- C4H9N (space group P21/c): r2SCAN+rVV10 hole mass (harmonic mean over directions) 2.970 m_e
- TiSb$_3$P (space group #6), uniaxial [010] strain of +1%: r²SCAN lattice constant a 6.136 Å, lattice constant b 3.300 Å, lattice constant c 6.499 Å, density 6.094 g/cm³, mean distance to the nearest neighbour 2.657 Å, shortest distance from P to its first shell of neighbours 2.442 Å
- Mn3FeV2Al2 (space group Fmmm): optPBE-vdW (remark: doubtful) energy of formation -0.31 eV per atom
- PdAg$_2$Cu$_3$Sn$_6$ intermetallic (space group #156): DFT-LDA density of states within about 0.4 eV of the Fermi level 0.372 states/eV per atom
- ordered MgYRh$_2$Sn$_{0.5}$Si$_{1.5}$ (space group #12), ordered P-1 structure with 46% unlike-atom pairs: MACE-MPA-0 (machine-learned potential) transverse speed of sound in a polycrystal 2.870 km/s, elastic Debye temperature 364.7 K
- CoPtGa$_8$ intermetallic (space group #65): PET-OMat-S (machine-learned potential) volume 18.6 Å³ per atom
- titanium telluride TiTe$_2$ (space group #194): r2SCAN+D3(BJ) bulk modulus 34 GPa [measured: TiTe2 (1T, CdI2-type trigonal, P-3m1): bulk modulus = 28.6 GPa (powder, high-pressure synchrotron XRD)]
- CS$_2$ (space group #136), under an applied pressure of 4 GPa: PET-MAD-S 1.6+D3(BJ) (machine-learned potential) volume 19.7 Å³ per atom